First-principles data

gallium monosulfide (GaS) (R-3m, No. 166), -0.5% [0001] uniaxial strain by TPSSh -> calculated direct band gap 2.408 eV [observed: GaS (3-layer polytype, R-3m): band gap = 2.55 eV (film, room-temperature photoluminescence)]